First-principles data

triclinic Al₂₃SnB₈N₃₂ (space group P1) was studied in r2SCAN, where its formation energy equals -1.26 eV per atom.
Within r2SCAN, TlY3F10 (space group Fm-3m) is found to have an electronic permittivity by r2SCAN of 2.64.
triclinic Mn₈Sb₁₆O₃₃ (space group P1) was studied in r2SCAN+U, where its bulk modulus equals 49 GPa.
Within PBEsol, trigonal CsTh₂Te₃ (space group P3̄m1) is found to have a net magnetic moment of 0.00 μB per atom.
Within r2SCAN+rVV10, hexagonal MgPdBi (space group P6₃/mmc) is found to have a volume of 20.8 Å³ per atom.
Within r2SCAN, orthorhombic KCo₃O₆ (space group Cmcm) is found to have a density of 4.03 g/cm³ and a cohesive energy of 4.59 eV/atom.
monoclinic Fe₄Ir₃Al (space group P2₁/m) was studied in r2SCAN, where its volume equals 13.1 Å³ per atom.
Within HSE06, orthorhombic ZnTiMoO₆ (space group Pbcn) is found to have a volume of 10.7 Å³ per atom.
trigonal PtAu₂ (space group P3̄m1) was studied in r2SCAN+D4, where its bulk modulus equals 200 GPa.
tetragonal SrIr₂BeB (space group P4/mmm) was studied in PBEsol, where its density equals 9.78 g/cm³, its energy above competing phases equals 46 meV/atom and its states at Fermi level equals 0.34 per eV per atom.
orthorhombic Sr₁₄Ni₇O₂₇ (space group Immm) was studied in r2SCAN+U, where its largest atomic moment equals 0.94 μB, its magnetisation equals 0.04 T, its size of the spin polarisation at Fermi level equals 99 % and its lead of parallel spins over the best other order equals 4 meV per magnetic atom.
Within r2SCAN+U, triclinic Ba₇Cu₄Ir₄SbO₂₄ (space group P1) is found to have a shear modulus of 52 GPa and a Young's modulus of 135 GPa.
Within r2SCAN, a (001)-oriented surface of tetragonal ZrVN (space group P4/nmm) is found to have a work function of 2.53 eV.
Within HSEsol, pyrochlore bismuth zirconate is found to have a theoretical least direct gap of 3.91 eV, a density of 7.91 g/cm³ and an energy above competing phases of 81 meV/atom. Experimentally, Bi2Zr2O7 (defect fluorite, Fm-3m) has a band gap of 2.27 eV (powder, UV-Vis-NIR diffuse reflectance).
monoclinic TaNClF (space group C2/m) was studied in r2SCAN+rVV10, where its net magnetic moment equals 0.00 μB per atom.
Within r2SCAN0, monoclinic Al₂Si₂O₇ (space group P2₁/c) is found to have a theoretical band gap of 8.67 eV.